{"formula": "ZnCdGe2As4", "sg": "I-4", "xc": "mBJ", "calculated lowest direct bandgap [eV]": 0.807}
{"formula": "B1 burnt lime", "case": "biaxially strained by +1.6% in the (111) plane, cell otherwise fixed", "observed": "unstrained CaO (Fm-3m): smallest direct gap = 7.08 eV (assigned to Γ though others put the least direct gap at X, at an unstated temperature)", "xc": "DD-RSH-CAM", "calculated lowest direct bandgap [eV]": 7.522}
{"formula": "MoWS2Se2", "sg": "P-6m2", "observed": "MoWS2Se2 (alloy, P63/mmc): optical gap = 1.74 eV (nanostructure, UV-Vis absorbance)", "xc": "HSE06+D3(BJ)", "calculated lowest direct bandgap [eV]": 1.720, "orientationally averaged effective hole mass (harmonic average) [mₑ]": 0.631, "GH [GPa]": 57.66, "aggregate Young's modulus Y (VRH) [GPa]": 137.2, "elastic modulus C11 [GPa]": 255.0, "elastic modulus C12 [GPa]": 53.52}
{"formula": "α-VBiPbO5", "xc": "HSE06", "calculated lowest direct bandgap [eV]": 4.066}
{"formula": "monoclinic Cu2SiS3", "sg": "Cc", "case": "+1.5% biaxial strain in the (001) plane", "observed": "unstrained Cu2SiS3 (Cc): band gap = 2.56 eV (powder)", "xc": "B3LYP", "calculated lowest direct bandgap [eV]": 2.792}
{"formula": "Al2InPAs2", "sg": "I-4m2", "xc": "LDA", "calculated lowest direct bandgap [eV]": 1.224}
{"formula": "BiInCsH", "sg": "P3m1", "xc": "HSE06", "calculated lowest direct bandgap [eV]": 0.425, "orientationally averaged effective hole mass (harmonic average) [mₑ]": 0.080}
{"formula": "Mg3Be3S5Te", "sg": "P3m1", "xc": "HSE06", "calculated lowest direct bandgap [eV]": 2.684, "orientationally averaged effective hole mass (harmonic average) [mₑ]": 0.376}
{"formula": "B7N4As3", "sg": "I-4m2", "case": "at the lattice parameters of B7N4P3", "xc": "HSEsol", "calculated lowest direct bandgap [eV]": 0.439}
{"formula": "InAl3S6", "sg": "Cm", "case": "(001) in-plane biaxial strain of +3%", "xc": "r²SCAN", "calculated lowest direct bandgap [eV]": 2.998}
{"formula": "TlSrO6I", "sg": "P312", "xc": "r2SCAN+D3(BJ)-ATM", "calculated lowest direct bandgap [eV]": 2.302}
{"formula": "AgCsSiF6", "sg": "P312", "xc": "rSCAN", "calculated lowest direct bandgap [eV]": 3.955}